Simulation summary

Compound & Symmetry & Case & Functional & Remark & Result & lab value \\
\hline
BaCaTi$_{2}$O$_{6}$ & Imm2 & - & GGA-PBE & doubtful & reciprocal of the direction-averaged inverse hole effective mass 1.413 m₀ & - \\
Li4SrSe2Br2 & P4/mmm & - & GGA-PBEsol & - & reciprocal of the direction-averaged inverse hole effective mass 0.767 m₀ & - \\
SbF3 & Pnma & - & GGA-PBE & doubtful & reciprocal of the direction-averaged inverse hole effective mass 4.905 m₀ & - \\
orthorhombic lanthanum lutetium oxide & - & biaxial ε$_{∥}$ = +0.8%, (010) plane & GGA-PBEsol & - & reciprocal of the direction-averaged inverse hole effective mass 1.062 m₀; strain-induced change in total energy 1.395 meV/atom; average in-plane stress (tensile positive) 2.100 GPa & - \\
SrZnF$_{4}$ & Cmc2$_{1}$ & constrained to the BaZnF$_{4}$ lattice & AM05 & - & reciprocal of the direction-averaged inverse hole effective mass 2.901 m₀ & - \\
ordered Hf$_{0.5}$Ti$_{0.5}$O$_{2}$ & C2/m & biaxial ε$_{∥}$ = +1.6%, (001) plane & rev-vdW-DF2 & doubtful & reciprocal of the direction-averaged inverse hole effective mass 2.005 m₀ & - \\
cubic ZrO2 & Fm-3m & - & PBE+rVV10L & - & reciprocal of the direction-averaged inverse hole effective mass 0.709 m₀ & - \\
Zn2SeTe & P3m1 & +2% biaxial strain in the (10-10) plane, other dimensions held & GGA-PBE & doubtful: the gap is so narrow that the bands may be inverted & reciprocal of the direction-averaged inverse hole effective mass 0.158 m₀ & - \\
LiSiNO & Pca2$_{1}$ & - & vdW-DF-C09 & - & reciprocal of the direction-averaged inverse hole effective mass 1.998 m₀ & - \\
Pb$_{2}$HfSnO$_{6}$ & Pmm2 & - & GGA-PBE & doubtful & reciprocal of the direction-averaged inverse hole effective mass 1.709 m₀ & - \\
GaAlB$_{2}$N$_{4}$ & Amm2 & uniaxial strain ∥ [100]: +2%, transverse dimensions constant & GGA-PBEsol & - & reciprocal of the direction-averaged inverse hole effective mass 0.647 m₀; strain-induced change in total energy 5.042 meV/atom; uniaxial stress (+ tensile, − compressive) 10.07 GPa & - \\
orthorhombic CsPbBr3 & Pnma & +1% uniaxial strain along [100] & r2SCAN+rVV10 & - & reciprocal of the direction-averaged inverse hole effective mass 1.565 m₀ & unstrained CsPbBr3 (Pnma): hole mass = 0.26 m_e (angle-resolved photoelectron spectroscopy) \\
Ge$_{2}$ZrSnO$_{6}$ & R3m & - & GGA-PBEsol & - & reciprocal of the direction-averaged inverse hole effective mass 1.988 m₀ & - \\
InGaAlP$_{3}$ & P3m1 & - & DFT-LDA & - & reciprocal of the direction-averaged inverse hole effective mass 0.238 m₀; shear modulus (VRH average) 44.18 GPa; VRH Young's modulus 112.3 GPa; c$_{11}$ 148.0 GPa; c$_{12}$ 51.55 GPa & - \\
Y$_{2}$ZnO$_{4}$ & R3m & - & GGA-PBE & - & reciprocal of the direction-averaged inverse hole effective mass 2.442 m₀ & - \\
AlSb & F-43m & - & GGA-PBEsol & - & reciprocal of the direction-averaged inverse hole effective mass 0.177 m₀ & hole mass = 0.4 m_e \\
GeSi3O8 & Immm & - & WC & - & reciprocal of the direction-averaged inverse hole effective mass 1.259 m₀ & - \\
ordered Na$_{0.75}$Li$_{0.25}$I & P$\bar{4}$3m & - & GGA-PBE & doubtful & reciprocal of the direction-averaged inverse hole effective mass 1.374 m₀ & - \\
KSrCO$_{3}$F & P$\bar{6}$m2 & under uniaxial strain of +4.5% in the [0001] direction & DFT-LDA & doubtful & reciprocal of the direction-averaged inverse hole effective mass 1.570 m₀ & - \\
ordered AlP$_{0.25}$Sb$_{0.75}$ & Amm2 & constrained to the Ga$_{4}$PSb$_{3}$ lattice & GGA-PBE & - & reciprocal of the direction-averaged inverse hole effective mass 0.182 m₀ & - \\
cotunnite-type calcium difluoride & - & - & r²SCAN & - & reciprocal of the direction-averaged inverse hole effective mass 2.263 m₀ & - \\
Ba$_{2}$TiSnO$_{6}$ & P4/mmm & - & GGA-PBE & doubtful & reciprocal of the direction-averaged inverse hole effective mass 1.277 m₀ & - \\
SrPbTi$_{2}$O$_{6}$ & Imm2 & - & GGA-PBE & doubtful & reciprocal of the direction-averaged inverse hole effective mass 1.027 m₀ & - \\
HfSi$_{5}$N$_{8}$ & Pm & - & GGA-PBEsol & - & reciprocal of the direction-averaged inverse hole effective mass 1.187 m₀ & - \\